{"compound": "Na2KInF6", "space_group": "Fm-3m", "method": "PET-MAD-S 1.6 (machine-learned potential)", "mean atomic volume [Å3/atom]": 18.2}
{"compound": "Mg2SO", "space_group": "P4/mmm", "system": "+1% biaxial strain in the (001) plane", "method": "DFT-PBE", "mean atomic volume [Å3/atom]": 14.3}
{"compound": "Cu3Au-type Ni3Mn", "method": "DFT-PBE", "mean atomic volume [Å3/atom]": 11.3, "measured": "volume = 11.60 Å³/atom (diffraction)"}
{"compound": "Al2NP", "space_group": "P3m1", "method": "DFT-PBEsol", "mean atomic volume [Å3/atom]": 15.0}
{"compound": "BiRuO3", "space_group": "R3c", "method": "DFT-PBEsol", "mean atomic volume [Å3/atom]": 11.8}
{"compound": "Na3PAs2I2", "space_group": "Fmm2", "method": "PET-OMAD-S (machine-learned potential)", "mean atomic volume [Å3/atom]": 32.2}
{"compound": "Zr2Mo2InTe8", "space_group": "Imm2", "system": "-0.5% biaxial strain in the (001) plane", "method": "DFT-PBE", "mean atomic volume [Å3/atom]": 28.9}
{"compound": "In3PAs2", "space_group": "P3m1", "system": "(0001) in-plane biaxial strain of +3%", "method": "RPBE", "mean atomic volume [Å3/atom]": 31.2}
{"compound": "HfMoC2", "space_group": "P4/mmm", "method": "PET-OMat-S (machine-learned potential)", "mean atomic volume [Å3/atom]": 11.4}
{"compound": "Sc4InN5", "space_group": "R-3m", "system": "-0.8% biaxial strain in the (0001) plane", "method": "MACE-MPA-0 (machine-learned potential)", "mean atomic volume [Å3/atom]": 11.7}
{"compound": "Cu5FBr4", "space_group": "I4/mmm", "method": "DFT-PBEsol", "mean atomic volume [Å3/atom]": 17.8}
{"compound": "SnGe2O6", "space_group": "C222", "method": "rigid-ion Morse (force field)", "mean atomic volume [Å3/atom]": 19.2}
{"compound": "Na3PS4", "space_group": "P-421c", "system": "at 1.5 GPa", "method": "DFT-PBEsol", "mean atomic volume [Å3/atom]": 19.9, "measured": "Na3PS4 (P-421c) at ambient pressure: volume = 21.44 Å³/atom (300 K, diffraction)"}
{"compound": "GaBP2", "space_group": "R3m", "method": "PBE+D4", "mean atomic volume [Å3/atom]": 15.6}
{"compound": "bcc In", "method": "DFT-PBEsol", "mean atomic volume [Å3/atom]": 25.8, "measured": "In (I4/mmm): volume = 25.49 Å³/atom (diffraction)"}
{"compound": "AgCuIn2Se4", "space_group": "C2", "method": "DFT-PBEsol", "mean atomic volume [Å3/atom]": 26.3}